First-principles data

formula  space group  case  lab value  method  remark  result
wurtzite BP  P63mc  (10-10) surface, 11.0 Å film  BP (F-43m): smallest direct gap = 4.25 eV (film, photo- and electroreflectance)  HSE06@PBE  -  calculated minimum direct band gap 2.285 eV
InGa2AlS6  Cm  -  -  vdW-DF2  -  calculated energy band gap 0.9 eV
(0001) ilmenite-type SnMgO₃ surface  -  14.1 Å film  -  LDA  -  surface energy σ 1.2 J m⁻²
LiZnSb (lithium zinc antimonide)  Cmc2₁  -  -  GGA-PBEsol  -  unit-cell edge length a 4.394 Å; lattice parameter b 7.621 Å; lattice constant c 7.103 Å
InGaSb₂ (indium gallium antimonide)  P1  Se substituting for Sb (next to 2 Ga and 2 In), 1 in 18  -  r²SCAN  -  calculated energy gap between occupied and unoccupied states 0.000 eV
(112̄0) ZnCd₃S₂Se₂ surface  R3m  8.2 Å film  -  GGA-PBEsol  -  calculated minimum direct band gap 1.629 eV
SnSiGe₂  P4̄m2  -  -  PET-OMAD-S (machine-learned potential)  -  isotropic shear modulus μ (Hill approximation) 28.75 GPa; modulus of elasticity (Hill average) 74.42 GPa; formation energy referenced to the F4̄3m phases of SiGe and SnGe 38.55 meV atom⁻¹; VRH Poisson's ratio 0.294; isotropic aggregate VP 4.477 km/s; transverse wave speed cT in a polycrystalline solid 2.417 km/s
Pd₅CdAs (palladium cadmium arsenide)  P4/mmm  Si substituting for As, 1 in 4  -  r²SCAN  -  substitutional energy -0.5 eV
PtTiSiGe  Pmn2₁  -  -  GGA-PBE  -  unit-cell edge length a 3.659 Å; lattice parameter b 5.642 Å; lattice constant c 6.311 Å; density 8.760 g/cc; average nearest-neighbour interatomic distance 2.547 Å; smallest interatomic separation 2.505 Å
Be24HfMn  C2/m  Ge substituting for Be (site 5 of 10), 1 in 24  -  GGA-PBE  -  substitutional energy 0.9 eV
Ge₃C  R3m  neutral C-on-Ge antisite (next to 3 C), 28-atom cell, Ge-rich  -  GGA-PBE  doubtful: it includes the strain energy of another functional's geometry  E_form 1.8 eV
(112̄0) In₂NAs surface  P3m1  5.8 Å film  -  GGA-PBEsol  -  CBM depth below vacuum 4.6 eV
NiCoO₂ (nickel cobalt oxide)  R3̄m  (112̄0)-oriented surface, 8.3 Å film  -  GGA-PBEsol  -  surface energy σ 1.5 J m⁻²
Li-Pt-Al compound LiPtAl₂  Fm3̄m  neutral Al-on-Li antisite, 32-atom cell, from the pure elements  -  revTPSS  doubtful: it includes the strain energy of another functional's geometry  E_form 1.7 eV
AsPS₃  P2₁/c  -  -  PBE+D3(BJ)  -  electron effective mass m* 0.89 mₑ
BiSb3  R3m  Sn substituting for Sb (next to 6 Sb), 1 in 21  -  GGA-PBEsol  -  unit-cell edge length a 4.355 Å; lattice constant c 22.74 Å; average nearest-neighbor distance at the 6-coordinate dopant site 3.098 Å; change in average atomic volume -0.014 %
Zr₂VN₃ (zirconium vanadium nitride)  P3̄m1  (101̄0)-oriented surface, 8.1 Å film  -  GGA-PBE  doubtful: it includes the strain energy of another functional's geometry  surface energy σ 2.4 J m⁻²
zinc-blende AlAs  F-43m  neutral As-on-Al antisite, 32-atom cell, As-rich  -  SevenNet-0 (machine-learned potential)  -  E_form 0.7 eV
Co-Ag compound CoAg  R3̄m  -  -  GGA-PBE  -  E_f 0.4 eV/atom
Ge₃Si₄  Cm  neutral Si vacancy (site 5 of 8), 42-atom cell  -  LDA  -  average outward displacement of the defect's nearest neighbors -0.470 Å; maximum change in position of a host atom 1.162 Å
Cd₂Y₂Cs₂Te₅Se  Amm2  -  -  HSE06@PBE  -  calculated energy band gap 2.3 eV
Heusler Co2MnSi  Fm-3m  (110) surface, 3.9 Å film  -  LDA  -  average nearest-neighbour interatomic distance 2.325 Å; z_max − z_min of the slab's atomic positions 2.195 Å; smallest interatomic separation 2.321 Å
ScBiO₃ (scandium bismuth oxide)  R3c  -  -  GGA-PBE  -  calculated energy band gap 3.1 eV
PtS  P42/mmc  (101) surface, 18.3 Å film  -  GGA-PBEsol  doubtful: it includes the strain energy of another functional's geometry  surface energy σ 0.9 J m⁻²
(1 0 0) TaTiGeSi₃ surface  C2  6.4 Å film  -  GGA-PBE  -  workfunction 4.2 eV
willemite-II Si₃N₄  -  In substituting for Si, 16.7% In  undoped Si3N4 (Fd-3m): band gap = 5.05 eV  r²SCANh  -  calculated width of the largest electronic gap close to EF 3.806 eV; calculated energy gap between occupied and unoccupied states 0.000 eV; net magnetic moment of the simulation cell (spin only) 1 Bohr magnetons; maximum local spin moment 0.133 Bohr magnetons
Ta₂VC₃ (tantalum vanadium carbide)  P3̄m1  -  -  PET-OMat-S (machine-learned potential)  -  lowest zone-center optical phonon frequency (negative if imaginary) 91.20 cm-1
(0 0 1) NaCl-type HfC surface  -  9.3 Å film  HfC (phase not stated): mean surface energy = 2.13 J/m² (1723 K, multiphase equilibrium)  r²SCAN  doubtful: it includes the strain energy of another functional's geometry  surface energy σ 1.9 J m⁻²
InAlN2  P3m1  neutral In interstitial, 36-atom cell, from the pure elements  -  GGA-PBE  doubtful: it includes the strain energy of another functional's geometry  E_form 9.0 eV
Y-Au compound Y₃Au₂  -  film with its surfaces parallel to the (100) planes, about 8 Å thick, with Cu for the outermost Au  -  GGA-PBEsol  -  average nearest-neighbour interatomic distance 2.818 Å; thickness d from the bottommost to the topmost atom 6.088 Å; nearest-neighbor distance between a substituted site and the rest of the film 2.722 Å
CaGe2  P63mc  (11-20) surface, 8.0 Å film  -  GGA-PBEsol  -  average nearest-neighbour interatomic distance 2.639 Å; z_max − z_min of the slab's atomic positions 6.642 Å; smallest interatomic separation 2.412 Å
Cr₃B₄ (chromium boride)  Immm  -  a = 2.952, b = 2.986, c = 13.02 Å (diffraction, on the paper's own axes), density = 5.76 g/cm³ (theoretical density)  GGA-PBE  -  unit-cell edge length a 2.918 Å; lattice parameter b 2.938 Å; lattice constant c 13.02 Å; density 5.928 g/cc; average nearest-neighbour interatomic distance 1.925 Å; smallest interatomic separation 1.730 Å